Computed values

scheelite-type O₄VY by DFT-HSE06 => calculated minimum direct energy gap 4.53 eV, crystallographic density Dx 4.80 g cm⁻³, energy relative to the most stable decomposition products 46 meV per atom [expt.: O4VY (I41/amd): density 4.22 g/cm³ (298 K); O4VY (zircon, I41/amd): band gap 3.8 eV (single crystal, optical absorption and reflectance)]
C₆ClS₂Sc₆Ta₃ (P3̄m1) by DFT-r2SCAN => formation energy per atom -1.28 eV/atom
Cu₂HgS₃SiTe (Cm) by DFT-HSE06 => formation energy per atom -0.42 eV/atom
ScZrAl19B42 (Pm), (12-1) surface by DFT-r2SCAN (remark: perhaps lowered by a distortion) => surface energy γ 1.59 J/m^2
LaO₇TaY₂ (Cmcm) by DFT-HSE06 => magnetic moment per atom 0.00 μ_B/atom
Ga₃Ti₅ (P6₃/mcm) by DFT-r2SCAN => bulk modulus K 126 GPa
Hf₃O₃₂PtTi₁₂ (C2) by DFT-HSE06 => calculated band gap with SOC 3.45 eV, crystallographic density Dx 5.96 g cm⁻³, energy relative to the most stable decomposition products 42 meV per atom
Al₂As₄CdIn₂S₄Zn₃(001) slab (Cmm2) by DFT-r2SCAN (remark: may be polar) => surface energy γ 1.17 J/m^2
NiPtW (Pmmn) by DFT-r2SCAN => shear modulus G 129 GPa, Young's modulus 338 GPa
Al₁₀C₃N₆ (R3m) by DFT-HSE06 => calculated electronic band gap 1.81 eV
Te₄Ti(110) slab (P4/mcc) by r²SCAN+rVV10 => electron work function 4.48 eV
Au₂Hf(001) slab (I4/mmm) by DFT-r2SCAN => electron work function 5.28 eV
Ta (Pnma) by DFT-r2SCAN => magnetic moment per atom 0.00 μ_B/atom
AuC₃₂Cl₆SSc₈Zr₂₈ (P3m1) by DFT-r2SCAN => formation energy per atom -1.14 eV/atom
Ir₇TlW₂ (I4/mmm) by DFT-r2SCAN => formation energy per atom -0.17 eV/atom
Ti12Al7Si17 (Amm2) by DFT-PBEsol => magnetic moment per atom 0.00 μ_B/atom
Al₂Ir₂La₃O₁₂Sr (P1) by DFT-r2SCAN => formation energy per atom -2.80 eV/atom
Ag₃AuBi₄Cr₁₆O₅₆ (I4) by DFT-r2SCAN => formation energy per atom -1.58 eV/atom
Sc2NiGe6 (Cmmm) by DFT-r2SCAN => formation energy per atom -0.44 eV/atom
Pb2ThO4 (I4/mmm) by r²SCAN+U => shear modulus G 28 GPa, Young's modulus 69 GPa
Ba₃F₃Hf₃O₈Rb (P4/nmm) by r²SCAN+rVV10 => mean atomic volume 15.2 Å³ per atom
TiFeCo (Imma) by DFT-r2SCAN => average vacancy-set energy 2.08 eV
CuGaTe₄Zn₂(110) slab (I4̄) by DFT-r2SCAN => surface energy γ 0.45 J/m^2
PbNbF6 (R-3m) by DFT-r2SCAN => mean atomic volume 21.8 Å³ per atom